First-principles data

ThOSe in P4/nmm was studied in rev-vdW-DF2, where its heat of formation equals -3.06 eV/atom.
Within r²SCAN, corrected for spin-orbit coupling, chalcopyrite CuTlSe2 is found to have a heat of formation of -0.30 eV/atom. Experiment gives it a formation enthalpy of -97.91 kJ/mol (298 K, EMF with Cu4RbCl3I2 solid electrolyte).